{"compound": "L12 Ag3In", "method": "PBEsol", "volume [Å³ per atom]": 17.7, "experimental value": "volume 17.79 Å³/atom (diffraction)"}
{"compound": "SSc2Se2", "space_group": "I4_1md", "system": "at a pressure of 2 GPa", "method": "HSE06", "volume [Å³ per atom]": 31.3}
{"compound": "CdNiOS", "space_group": "P4/nmm", "method": "PBEsol+DMFT", "largest lasting moment of a d shell in the paramagnet [μB]": 1.715, "largest instantaneous moment of a d shell [μB]": 1.787}
{"compound": "ordered CdHf0.5Ti0.5O3", "space_group": "R3", "method": "r2SCAN", "remark": "doubtful", "hole mass (harmonic mean over directions) [m_e]": 1.423}
{"compound": "Cd2F7K3", "space_group": "I4/mmm", "system": "using the K3Zn2F7 cell parameters", "method": "DD-RSH-CAM", "onset of strong absorption (10 per μm) [eV]": 11.70, "reflectance at 589 nm [%]": 2.505, "refractive index at 589 nm": 1.376, "extinction coefficient at 589 nm": 0.000, "refractive index at 193 nm": 1.412, "extinction coefficient at 193 nm": 0.000}
{"compound": "C2CuN3", "space_group": "Pnma", "system": "+2% biaxial strain in (001), no Poisson relaxation", "method": "HSE06", "remark": "doubtful: the cell isn't fully relaxed", "theoretical smallest direct gap [eV]": 4.789, "energy relative to the unstrained cell [meV/atom]": 0.367, "mean in-plane stress, positive in tension [GPa]": 0.379}
{"compound": "F6Rb3Sb", "space_group": "R3", "method": "SevenNet-l3i5 (machine-learned potential)", "volume [Å³ per atom]": 22.0}
{"compound": "Cs4F3Br", "space_group": "Pmmm", "method": "HSE06", "formation energy [eV per atom]": -2.46}